First-principles data

According to HSE06, trigonal In₂GaAl₃N₆ in P31m has a calculated electronic band gap of 2.72 eV. According to HSE06, MgAl2GeN4 in I-42m (-1.5% biaxial strain in the (100) plane) has a calculated electronic band gap of 4.68 eV. At the r2SCAN level, monoclinic Cu₂CdGeSe₃Te in Cm (-0.5% uniaxial strain along [010]) (remark: doubtful: the gap is so narrow that the bands may be crossed or inverted) shows a calculated electronic band gap of 0.11 eV. Measurements on unstrained MgSe (zinc blende, F-43m) find a band gap of 4.05 eV (300 K). According to HSE06, rock-salt MgSe in Fm-3m (-1.5% uniaxial strain along [111]) has a calculated electronic band gap of 2.54 eV. At the LMBJ level, monoclinic ScSeF in C2/m (+2.25% biaxial strain in the (001) plane) shows a calculated electronic band gap of 2.57 eV. Measurements on In0.5Ga0.5N (alloy, wurtzite, P63mc) find a band gap of 1.75 eV (film, 295 K, optical absorption). According to optB86b-vdW, rhombohedral ordered In₀.₅Ga₀.₅N in R3m has a calculated electronic band gap of 0.20 eV. At the rSCAN level, tetragonal dibarium germanate in I4/mmm (+1% uniaxial strain along [001]) shows a calculated electronic band gap of 3.05 eV. According to B3LYP, trigonal ordered W₀.₇₅Mo₀.₂₅S₁.₂₅Se₀.₇₅ in P3m1 (+1.6% uniaxial strain along [11-20], other dimensions held) has a calculated electronic band gap of 1.32 eV. Experimentally, ZnTe (P63mc) has a band gap of 2.3 eV (nanostructure, micro-photoluminescence of single nanowires at room temperature). According to HSE06, wurtzite zinc telluride has a calculated electronic band gap of 2.39 eV. At the HSE06 level, monoclinic Al₂ScPd₂ in C2/m (on the lattice of Mg2ScPd2) shows a calculated electronic band gap of 0.00 eV. At the DD-r²SCANH level, trigonal ordered RbLaS₀.₅Se₁.₅ in P3m1 (on the lattice of Cs2La2SSe3) shows a calculated electronic band gap of 3.85 eV. According to HSE06, trigonal In₄Al₂P₃Sb₃ in P3m1 has a calculated electronic band gap of 0.17 eV.